With PBEsol, we obtain for Nb$_{3}$MoAs$_{6}$ (space group Cm) a volume of 18 Å³/atom. With r2SCAN+D3(BJ), we obtain for V$_{2}$CdBr$_{6}$ (space group C2/m) a volume of 27 Å³/atom. With PBEsol, we obtain for DyTl (space group Pm-3m) a volume of 27 Å³/atom. Measurements on DyTl (Pm-3m) find a volume of 26.22 Å³/atom (diffraction). Calculations on Sc$_{2}$IrNi$_{3}$ (space group R-3m) with PET-OMat-S (machine-learned potential) yield a volume of 14 Å³/atom. With r2SCAN, we obtain for Fr$_{3}$KBr$_{3}$Cl (space group Amm2) a volume of 47 Å³/atom. With PET-OMat-S (machine-learned potential), we obtain for FePt5 (space group P4/mmm) a volume of 15 Å³/atom. Calculations on ScInSe2 (space group R3m) with MACE-MPA-0 (machine-learned potential) yield a volume of 26 Å³/atom. Calculations on Cd$_{4}$HgSeTe$_{4}$ (space group Cm) with PET-OMat-S (machine-learned potential) yield a volume of 35 Å³/atom. With r2SCAN+SOC, we obtain for LaZrPd$_{2}$Sb$_{2}$ (space group P-3m1) a volume of 23 Å³/atom. With PBEsol, we obtain for Mg$_{2}$Zr$_{2}$PdPt$_{3}$ (space group Imm2) a volume of 18 Å³/atom. Calculations on copper germanide (space group Pm-3m) with PET-OMAD-S (machine-learned potential) yield a volume of 12 Å³/atom. Calculations on Sr$_{7}$CaNi$_{2}$S$_{12}$ (space group R32) with PET-OMat-S (machine-learned potential) yield a volume of 24 Å³/atom. Calculations on Mg$_{2}$RuGa (space group P6$_{3}$/mmc) with r2SCAN yield a volume of 17 Å³/atom. Calculations on Ag$_{3}$Cu$_{2}$Al$_{3}$ (space group R3m) with PBEsol yield a volume of 15 Å³/atom. Calculations on AlGaSb$_{2}$O$_{8}$ (space group Cm) with MACE-MPA-0+D3(BJ) (machine-learned potential) yield a volume of 12 Å³/atom. Calculations on Ba$_{3}$In$_{2}$O$_{5}$Se (space group P4/mmm) with MACE-MPA-0 (machine-learned potential) yield a volume of 20 Å³/atom.